DFT results

| Compound | Symmetry | Case | expt. | Theory | Remark | Calculated electronic band gap [eV] |
|---|---|---|---|---|---|---|
| NaLiTaNbO6 | R3 | - | - | HSE06@PBE | - | 5.1 |
| Ga2InSb3 | I-4m2 | (100) facet, 6.6 Å thin film | - | GGA-PBEsol | - | 0.0 |
| InGaSe2 | P63mc | - | - | HSEsol | - | 1.1 |
| Al7InP3As2Sb3 | Pm | - | - | GGA-PBEsol | - | 0.4 |
| Sc2SeTe2 | R-3m | sheet, 1 layer | - | LDA (VWN) | doubtful: the gap is so narrow that the bands may be crossed or inverted | 0.1 |
| AgClGaSb | R3m | (11-20) facet, 4.4 Å thin film | - | HSE06+D3(BJ) | - | 2.8 |
| PbFBr | P4/nmm | (100) surface, 10.4 Å film | - | HSE06@PBE | - | 3.8 |
| vacancy-ordered double perovskite cesium hexachlorostannate | Fm-3m | - | optical gap = 4.39 eV (powder, UV-vis absorption edge) | GW (G₀W₀@PBEsol) | - | 5.1 |
| Pb5S2Se2Te | R-3m | - | - | HSE03 | - | 0.6 |
| AsGa2P | Pmc21 | (110) facet, 10.3 Å thin film | bulk AsGa2P (alloy, F-43m): band gap = 2.0 eV (300 K) | GGA-PBE | - | 1.2 |
| NbMoCr2N2 | P4mm | (110) surface, 4.2 Å film | - | GGA-PBE | doubtful | 0.0 |
| GeSi4 | C2/m | - | Si0.8Ge0.2 (alloy, amorphous): optical gap = 1.62 eV (film, hydrogenated (a-Si1-xGex:H), glow discharge) | HSE06@PBE | - | 1.1 |
| wurtzite GeSi | P63mc | - | Si0.5Ge0.5 (alloy, amorphous): optical gap = 1.43 eV (film, hydrogenated a-Si,Ge:H, about 50 at.% Ge, magnetron sputtered, Tauc plot) | HSE06@PBE | - | 0.9 |
| defect chalcopyrite cadmium thioaluminate | I-4 | - | band gap = 3.94 eV (single crystal, 85 K, transmittance and reflectance) | GGA-PBEsol | - | 2.8 |
| BrKO3 | - | (11-20)-oriented film, slab thickness of about 12 Å | - | GGA-PBEsol | - | 4.0 |
| Ni2Pd4Sn3 | Amm2 | - | - | TPSS | - | 0.0 |
| GaInSb2 | P3m1 | (11-20) facet, 9.1 Å thin film | bulk Ga0.5In0.5Sb (alloy, F-43m): band gap = 0.43 eV | SCAN | - | 1.0 |
| molybdomenite (lead selenite) | - | 2D sheet, N = 2 layers | bulk PbSeO3 (P21/m): band gap = 3.17 eV | PBE0@PBE | - | 5.1 |
| HfZrO4 | Pc | (010) surface, 15.2 Å film | - | GGA-PBEsol | - | 3.4 |
| AsIn2P | P3m1 | (11-20) facet, 8.4 Å thin film | - | LDA | - | 1.3 |
| BiSbSeTe2 | C2/m | - | - | r2SCAN+rVV10 | doubtful: the gap is so narrow that the bands may be crossed or inverted | 0.1 |
| GaInSSe | P3m1 | - | - | HSE06@PBE | - | 1.4 |
| magnesium indium selenide | R-3m | 2D sheet, N = 2 layers | - | HSEsol | - | 1.3 |
| HfSe4Ti | I41/amd | (110) facet, 9.3 Å thin film | - | GGA-PBEsol | - | 0.8 |
| AlGa5N6 | P31m | (10-10) facet, 4.8 Å thin film | - | HSE06@PBE | - | 2.5 |
| As3BiNi4 | Imm2 | - | - | GGA-PBEsol | - | 0.0 |
| SnCN2H5Br3 | Amm2 | - | - | GLLB-SC | - | 1.2 |
| Sb2Se2Te | R-3m | - | - | HSE | - | 0.6 |
| Na2NbO6Ta | R3 | - | - | GGA-PBE | - | 4.3 |
| In2SSe | Pmn21 | (100) facet, 4.1 Å thin film | - | HSE06@PBE | - | 1.7 |
| Ge2STe | Cm | (010) surface, 8.1 Å film | - | GGA-PBE | - | 0.9 |
| Sc2AlN3 | P-3m1 | (10-10) surface, 5.3 Å film | - | vdW-DF | - | 1.8 |